Calculated properties

Within HISS, tetragonal NaBHfO4 (I-4, no. 82) (at the lattice parameters of NaBTiO4) (remark: without LO-TO splitting) is found to have a highest zone-center phonon frequency of 986 cm⁻¹.
Within r²SCAN, rhombohedral SrAg2Ga (R-3m, no. 166) (remark: without LO-TO splitting) is found to have a highest zone-center phonon frequency of 169 cm⁻¹.
Within r²SCAN, LiScSTe (P3m1) (on the lattice of LiLuSTe) (remark: without LO-TO splitting) is found to have a highest zone-center phonon frequency of 352 cm⁻¹.
hexagonal Zn3SeC3 (P-6m2, no. 187) was studied in SevenNet-l3i5 (machine-learned potential) (remark: without LO-TO splitting), where its highest zone-center phonon frequency equals 1769 cm⁻¹.
Within GGA-PBEsol, cubic Ti2PdAg (Fm-3m, no. 225) (remark: without LO-TO splitting) is found to have a highest zone-center phonon frequency of 206 cm⁻¹.
Within r²SCAN, rhombohedral Sn2SiGe2 (R3m, no. 160) (remark: without LO-TO splitting) is found to have a highest zone-center phonon frequency of 366 cm⁻¹.
Within r²SCAN, γ′-Ni3Al (Pm-3m, no. 221) (remark: without LO-TO splitting) is found to have a highest zone-center phonon frequency of 345 cm⁻¹.
Within MACE-MPA-0 (machine-learned potential), rhombohedral LiKO (R3m, no. 160) (remark: without LO-TO splitting) is found to have a highest zone-center phonon frequency of 469 cm⁻¹.
Within r²SCAN, MoPt2-type VPt2 (Immm) (-1.5% biaxial strain in the (010) plane) (remark: without LO-TO splitting) is found to have a highest zone-center phonon frequency of 233 cm⁻¹.
Within SevenNet-l3i5 (machine-learned potential), hexagonal Ta4Mo3 (P6/mmm, no. 191) (at the lattice parameters of Ta4Cr3) (remark: without LO-TO splitting) is found to have a highest zone-center phonon frequency of 370 cm⁻¹.
Within GGA-PBEsol, orthorhombic Mg2ZrO4 (Imma, no. 74) (remark: without LO-TO splitting) is found to have a highest zone-center phonon frequency of 659 cm⁻¹.
Within PBEsol+SOC, cubic VMo (Pm-3m, no. 221) (remark: without LO-TO splitting) is found to have a highest zone-center phonon frequency of 300 cm⁻¹.
hexagonal BaSi2 (P6/mmm, no. 191) was studied in GGA-PBEsol (remark: without LO-TO splitting), where its highest zone-center phonon frequency equals 439 cm⁻¹. When BaSi2 (orthorhombic, Pnma) is measured, the highest zone-centre phonon is 486 cm⁻¹ (film, Raman microscopy).
Within LDA, cubic Ti3Si (Pm-3n, no. 223) (remark: without LO-TO splitting) is found to have a highest zone-center phonon frequency of 310 cm⁻¹.
monoclinic ZnSiPSb (Cc, no. 9) (-0.75% isotropic strain within the (001) plane) was studied in GGA-PBEsol (remark: without LO-TO splitting), where its highest zone-center phonon frequency equals 461 cm⁻¹.
Within HSE06, YScCu2Ga2 (P-3m1) (at 6 GPa) (remark: without LO-TO splitting) is found to have a highest zone-center phonon frequency of 257 cm⁻¹.